Calculated properties

| compound | symmetry | functional | remark | computed energy band gap [eV] | experimental value |
|---|---|---|---|---|---|
| MnTi2O6 | Pnnm | HSE06 | - | 2.63 | - |
| Dy₂O₃ (dysprosium oxide) | P3̄m1, #164 | DD-r²SCANH | 4f levels left out | 6.71 | Dy2O3 (Ia-3): band gap = 4.9 eV (optical edge) |
| SiTe₃Tl₂ | P1̄, #2 | HSE06 | - | 1.18 | - |
| HMn₂Te | P2₁, #4 | r²SCAN | - | 0.00 | - |
| Hf₃La₄O₁₂ | R3̄, #148 | HSE06 | - | 5.92 | - |
| Ni₃O₉PdPt₂ | P3c1, #158 | r²SCAN+U | - | 1.05 | - |
| S₂Sb₂Se | R3̄m, #166 | HSE06 | - | 0.88 | S2Sb2Se (alloy, Pnma): band gap = 1.42 eV (film, optical transmission) |
| Hf3NbB2BiS | P3m1 | r²SCAN | - | 0.00 | - |
| BBi | P63mc | HSE06 with spin-orbit coupling | - | 0.38 | - |
| GaSi4As | P212121 | r²SCANh | - | 0.45 | - |
| ZnGa4Se5 | P-3m1 | HSE06+D3 | - | 1.55 | - |
| AlGe8As | R3m | HSE06 | - | 0.74 | - |
| Rb₃ScTe₃ | C2/m, #12 | HSE06 | - | 2.72 | - |
| BaY2ZrTe6 | P-31m | r²SCAN | - | 0.90 | - |
| Be4Si2PN7 | C2 | HSE06 | - | 4.85 | - |
| TlMg2SbO6 | R-3 | HSE06 | - | 3.12 | - |
| P₄SZn₃ | Pna2₁, #33 | r²SCANh | - | 1.78 | - |
| SrSb2Te4 | R-3m | HSE06 | - | 0.79 | - |
| SbPO₄ (antimony phosphate) | P2₁/m, #11 | HSE06 | - | 5.46 | - |
| F₄₂Si₁₃ | Pm, #6 | HSE06 | - | 3.13 | - |
| F₃NbO₃Ta | R3m, #160 | r²SCAN | - | 0.00 | - |
| CsGaSe₂ | C2/c, #15 | HSE06 | - | 3.47 | - |
| S₂Sb₂Te | R3̄m, #166 | r²SCAN+rVV10 | - | 0.90 | - |
| ScBr₃ (scandium bromide) | P6₃/mcm, #193 | TASK | - | 2.81 | ScBr3 (R-3): optical gap = 3.5 eV (p to d band edge, approximate, optical absorption) |